First-principles data

PBE+D3(BJ) run on Hf2ZrSe6 [P-3m1] finished: lattice constant a = 3.724 Å, lattice constant c = 18.20 Å
PBE+D3(BJ) run on GaTeCl [Pnnm] finished: lattice constant a = 5.822 Å, lattice constant b = 14.22 Å, lattice constant c = 4.096 Å [experimental value: a = 5.852, b = 14.466, c = 4.082 Å (diffraction, on the paper's own axes)]
DFT-r2SCAN run on Bi2Al4O9 [Pbam], Pb_Bi, substitution level 1/4 finished: lattice constant a = 7.688 Å, lattice constant b = 8.142 Å, lattice constant c = 5.708 Å, mean distance from the doped site to its 4 nearest neighbours = 2.270 Å, change in volume per atom = -0.118 %
DFT-PBEsol run on WMoO6 [P4mm], N_O (next to 1 W), 8.33% N substitution finished: lattice constant a = 5.322 Å, lattice constant c = 3.967 Å, mean distance from the doped site to its nearest neighbour = 1.808 Å, change in volume per atom = 0.762 %
DFT-PBEsol run on TlPbI3 [Cmcm], Se_I (site 1 of 2), 5.56% Se substitution finished: lattice constant a = 4.586 Å, lattice constant b = 14.90 Å, lattice constant c = 11.43 Å, mean distance from the doped site to its 4 nearest neighbours = 2.956 Å, change in volume per atom = -1.532 %
DFT-PBEsol run on Ta3TiC4 [C2/m] finished: lattice constant a = 10.34 Å, lattice constant b = 3.121 Å, lattice constant c = 5.401 Å, β of the conventional cell = 100.1 °
DFT-PBE run on Ti3CN2 [P-3m1] finished: lattice constant a = 3.024 Å, lattice constant c = 7.405 Å, density = 5.199 g/cm³, mean distance to the nearest neighbour = 2.127 Å, shortest distance between two atoms = 2.122 Å
DFT-r2SCAN run on Pd4Se3S5 [R3], I_S (site 3 of 3), 20% I substitution finished: lattice constant a = 8.602 Å, lattice constant c = 11.14 Å, mean distance from the doped site to its nearest neighbour = 2.659 Å, change in volume per atom = 7.529 %
DFT-r2SCAN run on GeSi3O8 [C2], Sn substituting for Si (site 1 of 2), 1 in 6 finished: lattice constant a = 7.164 Å, lattice constant b = 7.129 Å, lattice constant c = 7.056 Å, mean distance from the doped site to its 4 nearest neighbours = 1.924 Å, change in volume per atom = 4.541 %
DFT-PBEsol run on CsCl-type RuSi finished: lattice constant a = 2.915 Å, density = 8.663 g/cm³, mean distance to the nearest neighbour = 2.524 Å, shortest distance between two atoms = 2.524 Å [experimental value: a = 2.9 Å (α, CsCl type), density 8.5 g/cm³ (β, B2)]
DFT-PBEsol run on Sr3Sc2Cu2O5S2 [I4/mmm], Se substituting for S, 1 in 4 finished: lattice constant a = 4.054 Å, lattice constant c = 25.74 Å, mean distance from the doped site to its 4 nearest neighbours = 2.533 Å, change in volume per atom = 1.355 %
DFT-PBEsol run on alpha-Mg3Sb2 finished: lattice constant a = 4.555 Å, lattice constant c = 7.182 Å [experimental value: a = 4.582, c = 7.244 Å (hexagonal)]
DFT-PBE run on TiAl [Pmmm], Zn_Ti (next to 5 Al and 7 Ti), 8.33% Zn substitution finished: lattice constant a = 3.062 Å, lattice constant b = 3.797 Å, lattice constant c = 8.608 Å, mean distance from the doped site to its 12 nearest neighbours = 2.891 Å, change in volume per atom = -0.635 %
DFT-PBE run on InGaAl2O6 [R3], Ge_Ga, substitution level 1/4 finished: lattice constant a = 5.102 Å, lattice constant c = 13.62 Å, mean distance from the doped site to its 6 nearest neighbours = 2.000 Å, change in volume per atom = 1.050 %
DFT-PBEsol run on In3GaAlP5 [R3m] finished: lattice constant a = 4.034 Å, lattice constant c = 49.60 Å
DFT-PBEsol run on In2AsP [P-4m2], Te_P, substitution level 1/8 finished: lattice constant a = 4.274 Å, lattice constant c = 6.041 Å, mean distance from the doped site to its 4 nearest neighbours = 2.883 Å, change in volume per atom = 3.201 %
DFT-PBE run on Cd2SSe [R-3m], I_Se, substitution level 1/7 finished: lattice constant a = 4.006 Å, lattice constant c = 19.66 Å, mean distance from the doped site to its 6 nearest neighbours = 3.079 Å, change in volume per atom = 2.382 %
DFT-PBEsol run on HfGeO4 [I41/a] finished: lattice constant a = 4.867 Å, lattice constant c = 10.48 Å, density = 8.432 g/cm³, mean distance to the nearest neighbour = 1.849 Å, mean distance from Hf to its 8 nearest neighbours = 2.185 Å [experimental value: a = 4.862, c = 10.497 Å]
rev-vdW-DF2 run on FeI2 [P-3m1], Ag_Fe, 25% Ag substitution finished: lattice constant a = 4.041 Å, lattice constant c = 6.657 Å, mean distance from the doped site to its 6 nearest neighbours = 2.930 Å, change in volume per atom = 3.157 %
DFT-PBEsol run on HfSnS4 [Imma] finished: lattice constant a = 7.212 Å, lattice constant b = 7.298 Å, lattice constant c = 10.39 Å
DFT-PBEsol run on Sb2Se3, Sn_Sb in a sheet, substitution level 1/14 finished: lattice constant a = 3.995 Å, height between the outermost atoms = 6.849 Å, mean distance from the doped site to its 6 nearest neighbours = 2.875 Å, change in area per atom = -0.151 %
DFT-PBE run on NbWMoC3 [P3m1], B_C (next to 3 Mo and 3 Nb), substitution level 1/12 finished: lattice constant a = 2.966 Å, lattice constant c = 8.600 Å, mean distance from the doped site to its 6 nearest neighbours = 2.257 Å, change in volume per atom = 0.796 %
DFT-r2SCAN run on Sb3GaSe4Te2, 2D sheet finished: lattice constant a = 4.031 Å, lattice constant b = 7.265 Å, height between the outermost atoms = 6.760 Å
PBE+D3(BJ) run on NbMo3Se8 [Pmm2], Te_Se (site 3 of 4), substitution level 1/16 finished: lattice constant a = 3.332 Å, lattice constant b = 12.63 Å, lattice constant c = 5.772 Å, mean distance from the doped site to its 3 nearest neighbours = 2.704 Å, change in volume per atom = 1.347 %
DFT-PBEsol run on InAl5N6 [Cm] finished: lattice constant a = 16.59 Å, lattice constant b = 3.169 Å, lattice constant c = 5.119 Å
DFT-r2SCAN run on anti-rutile Ti2N finished: lattice constant a = 4.943 Å, lattice constant c = 3.028 Å [experimental value: a = 4.943, c = 3.036 Å (anti-rutile type, 298 K)]
DFT-PBEsol run on zinc-blende TiC [F-43m], B substituting for C, 1 in 16 finished: lattice constant a = 4.703 Å, mean distance from the doped site to its 4 nearest neighbours = 2.136 Å, change in volume per atom = 0.811 %
DFT (LDA) run on MgHgSe2 [Cm], +2% in-plane biaxial strain, (10-10)-oriented (pseudocubic {211}) finished: lattice constant a = 7.205 Å, lattice constant b = 4.339 Å, lattice constant c = 7.317 Å
DFT-PBE run on B2S2Te [I4_1md], Ge_B, substitution level 1/12 finished: lattice constant a = 6.339 Å, lattice constant c = 9.043 Å, mean distance from the doped site to its 3 nearest neighbours = 2.465 Å, change in volume per atom = 6.293 %
DFT-PBE run on SrAg4CdO4 [C2] finished: lattice constant a = 8.893 Å, lattice constant b = 9.165 Å, lattice constant c = 6.341 Å
DFT-r2SCAN run on Rh3Si2 [P-3m1] finished: lattice constant a = 3.966 Å, lattice constant c = 5.060 Å
DFT-PBEsol run on GeSi3 [R3] finished: lattice constant a = 6.704 Å, lattice constant c = 19.19 Å